r²SCAN gives FeNiSiP [P21/m] a ΔHf of -0.40 eV atom⁻¹.

r²SCAN gives triclinic YHfO2N [P1, no. 1] a ΔHf of -3.11 eV atom⁻¹.

r²SCAN gives tetragonal potassium cobalt germanide KCo2Ge2 [I4/mmm, no. 139] a net spin moment of 0.00 μ_B/atom.

PBE predicts that hexagonal CaCdPb intermetallic [P63mc, no. 186] has a V/N of 28.7 Å³/atom.

r2SCAN+rVV10 predicts that Cu4IBr2Cl [P-42m] has a bulk elastic modulus of 53 GPa.

HSE06 predicts that La2SnSe4 [I-42d] has a calculated smallest direct band-gap energy Eg,dir of 2.40 eV.

r2SCAN+D4 predicts that triclinic PNH3Br3 [P-1, no. 2] has a V/N of 20.0 Å³/atom.

r²SCAN predicts that K3CrO4 [I-42m] has a highest magnetic moment on any atom of 0.75 Bohr magnetons, a net magnetization of 0.00 T and an energy gain of the FM state over the most stable alternative spin configuration of -1 meV per magnetic atom.

r²SCAN predicts that hexagonal hafnium nickel antimonide Hf6NiSb2 [P-62m, no. 189] has a ρ of 12.37 g cm⁻³, a cohesive energy per atom of 5.87 eV atom⁻¹ and a DOS at the Fermi level of 0.55 per eV per atom.

r²SCAN predicts that Ta2Co2In [P4/mbm] has a highest magnetic moment on any atom of 1.02 Bohr magnetons, a net magnetization of 0.00 T, an abs(P(EF)) of 0.0 % and an energy gain of the FM state over the most stable alternative spin configuration of -56 meV per magnetic atom.

PBEsol+DMFT at 600 K predicts that SrMnGe2O6 [C2/c] (double counting: following, kelvin: 600) has a magnetic-ion character at the poorer band edge in DMFT, set to 0 if gapless or if a wide band determines the gap of 0.0 % and a mean persistent Mn moment (DMFT) of 4.8 Bohr magnetons.

PBE force theorem, Monte Carlo predicts that tetragonal copper manganese indium telluride CuMn2InTe4 [I-42m, no. 121] (transition: Néel) has a Néel temperature from the magnetic force theorem of 297 K.

PBE0 gives cubic cesium rubidium bismuth fluoride Cs2RbBiF6 [Fm-3m, no. 225] a calculated band gap of 6.81 eV.

r2SCAN+U predicts that monoclinic BaMnSi2O6 [C2/c, no. 15] has a V/N of 12.8 Å³/atom.

r2SCAN+rVV10 gives hexagonal Ba2MnPt3 intermetallic [P63/mmc, no. 194] a V/N of 21.6 Å³/atom.

r²SCAN gives double perovskite Sr2CoFeO6 [Fm-3m, no. 225] a net spin moment of 0.70 μ_B/atom. In experiments on SrFe0.5Co0.5O3 (alloy, Pm-3m), the saturation moment per atom is 0.6 μB.

HSE06 gives tetragonal SiO2 [I-42d, no. 122] a calculated smallest direct band-gap energy Eg,dir of 7.76 eV. In the lab, SiO2 (P42/mnm) shows an optical gap of 8.75 eV (single crystal, 290 K, optical absorption threshold).

r²SCAN gives Li7Cu2Ga [Imma] a net spin moment of 0.00 μ_B/atom.

r²SCAN gives triclinic gadolinium osmium oxide Gd2OsO7 [P-1, no. 2] a ΔHf of -2.32 eV atom⁻¹.

r²SCAN gives the (100) surface of NiRhP [P4/nmm] (no spin) a surface formation energy of 1.88 J/m2.

r²SCAN gives Sr2Sb [P4/nmm] a highest magnetic moment on any atom of 0.22 Bohr magnetons, a net magnetization of 0.00 T and an energy gain of the FM state over the most stable alternative spin configuration of -3 meV per magnetic atom.

r²SCAN predicts that RbTiF5 [Imma] has a V/N of 16.4 Å³/atom.

PBE predicts that orthorhombic cerium silicide CeSi5 [Immm, no. 71] has a net spin moment of 0.00 μ_B/atom.

r²SCAN predicts that monoclinic Li2HgGeSe4 [Pc, no. 7] has a V/N of 25.1 Å³/atom.